Computed values

LDA gives Te incorporated on the Se sublattice (TeSe) in zinc-blende ZnSe (space group F-43m) (substituted fraction x = 1/16) (remark: doubtful: it includes the strain energy of another functional's geometry) a substitution energy of 0.69 eV. LDA gives the orthorhombic Sr2Au2Al(100) surface (space group Fdd2) (film 10.8 angstroms in thickness) a mean density of states in a window of roughly ±0.2 eV centred on EF of 0.484 states/eV per atom. r2SCAN+rVV10 predicts that a neutral Zr interstitial in SnZrO3 (space group R-3) (40-atom cell) has a theoretical largest Eg near the Fermi energy of 0.857 eV and a theoretical E_LUMO − E_HOMO of 0.857 eV. TASK predicts that LiPVO4F (space group P-1) has a theoretical E_LUMO − E_HOMO of 0.417 eV. HSE06 gives the monoclinic ordered GeS0.5Te0.5(100) surface (space group P21/m) (film 17.3 angstroms in thickness) (remark: doubtful: the cells may differ in a second way, such as a distortion that only some of them made, so their differences needn't come from the stated change) a theoretical direct gap Eg,dir of 1.311 eV. rVV10 gives monoclinic ordered Bi2S0.5Se0.5Te2 (space group Cm) a formation enthalpy of -0.27 eV per atom. r2SCAN gives Te incorporated on the As sublattice (TeAs) (next to 4 Ga) in rhombohedral In4Ga3As4Sb3 (space group R3m) (x_Te = 25%) a theoretical E_LUMO − E_HOMO of 0.000 eV. HSE03 predicts that monoclinic BaCuAgO2 (space group C2/c) (remark: doubtful: it includes the strain energy of another functional's geometry) has a mixing energy relative to BaAg2O2 and BaCu2O2 in the I41/amd structure of -8.590 meV per atom. In experiments on MnRh (Pm-3m), a = 3.044 Å. PBEsol gives MnRh (space group Pm-3m) a unit cell dimension a of 2.987 Å. HSE12 gives a neutral O monovacancy (VO) (site 2 of 3) in a sheet of CuGeO3 (30-site supercell) (remark: not the ground state) a theoretical E_LUMO − E_HOMO of 2.479 eV, a total magnetization of the cell of 6 Bohr magnetons and a largest on-site spin moment of 0.785 Bohr magnetons. HSEsol gives Pd6CuAs (space group C2/m) a mean density of states in a window of roughly ±0.4 eV centred on EF of 0.400 states/eV per atom. r2SCAN predicts that Pt incorporated on the Pd sublattice (PtPd) in B2 PdCu (space group Pm-3m) (substituted fraction x = 1/16) has a mean density of states in a window of roughly ±0.4 eV centred on EF of 1.034 states/eV per atom. HSE06 predicts that tetragonal YSc4Pd5 (space group P4/mmm) has a mean density of states in a window of roughly ±0.2 eV centred on EF of 0.430 states/eV per atom. HSE06 predicts that monoclinic Co9PdB4P2 (space group C2/m) (far configuration) (remark: doubtful: it includes the strain energy of another functional's geometry) has a pair interaction energy E_int (negative values indicate attraction) of 0.443 eV. PBEsol predicts that tetragonal La2Pd2Ge (space group P4/mbm) (remark: without LO-TO splitting) has a highest Γ-point phonon frequency of 170 cm⁻¹. r2SCAN predicts that Cu incorporated on the Cd sublattice (CuCd) in orthorhombic ordered Cd0.25Zn0.75S0.75Se0.25 (space group Pma2) (substituted fraction x = 1/4) has a unit cell dimension a of 7.832 Å, a lattice parameter b of 7.812 Å, a c-axis lattice parameter of 5.536 Å, an average bond length at the dopant site (4 nearest neighbors) of 2.322 Å and a lattice volume change on a per-atom basis of -2.408 %.